DFT results

According to vdW-DF-cx, Al3RhIr2 (space group P-3m1) has a calculated bandgap of 0.00 eV.
At the MACE-MPA-0 (machine-learned potential) level, Cu2Pt(0 1 0) (space group Immm) (film thickness 9.2 Å) shows a surface energy σ of 1.56 J m⁻².
At the PBEsol level, a neutral Si vacancy (site 1 of 2) in R8 Si (space group R-3) (under -1% of biaxial strain in the (0001) plane, 32-atom cell, from the pure elements) shows a defect formation energy of 2.31 eV.
At the PBE+D3 level, Au(0 0 1) (space group Fm-3m) (film thickness 8.2 Å) shows a DOS near E_F (about ±0.2 eV) of 0.234 states/eV per atom.
According to PBE, AlNi2As(1 0 0) (space group Pmn21) (film thickness 10.6 Å) has an avg. NN distance r_NN of 2.353 Å, a slab thickness between the outermost nuclei of 9.153 Å and a shortest interatomic distance of 2.313 Å.
According to PBE+D3(BJ), a freestanding sheet of Sn2NbS4Se2 (space group Cm) (1-layer slab) has a DOS near E_F (about ±0.2 eV) of 0.215 states/eV per atom.
At the PBE level, NaCl-type AlAs(1 1 0) (film thickness 13.0 Å) (remark: doubtful: it includes the strain energy of another functional's geometry) shows a surface energy σ of 0.63 J m⁻².
At the r2SCAN level, a neutral vacancy on the Cu sublattice (V_Cu) in TlCu2Te2 (space group I4/mmm) (25 atoms per supercell) shows a DOS near E_F (about ±0.4 eV) of 0.422 states/eV per atom.
According to MS2, C54-TiSi2 has a DOS near E_F (about ±0.2 eV) of 0.345 states/eV per atom.
According to PBEsol, NaCl-type YbTe(0 0 1) (film thickness 9.3 Å) has a calculated bandgap of 0.00 eV. Measurements on bulk YbTe (Fm-3m) find a band gap of 1.75 eV (upper end of a quoted experimental range).
At the PBEsol level, the (11-20) surface of HfZrN2 (space group P-6m2) (4.7 Å film) shows a surface energy σ of 2.82 J m⁻².
At the PBEsol level, VTiGe2Si2(1 0 0) (space group C2) (film thickness 6.2 Å) shows a DOS near E_F (about ±0.2 eV) of 0.697 states/eV per atom.